Simulation summary

1. In (space group Im-3m): PET-OMAD-S (machine-learned potential) atomic volume 25.8 A^3/atom; vs expt.: In (I4/mmm): volume = 26.02 Å³/atom (diffraction)
2. LiPb (space group Fd-3m): r2SCAN meta-GGA atomic volume 25.3 A^3/atom; vs expt.: LiPb (R-3m): volume = 22.21 Å³/atom (diffraction)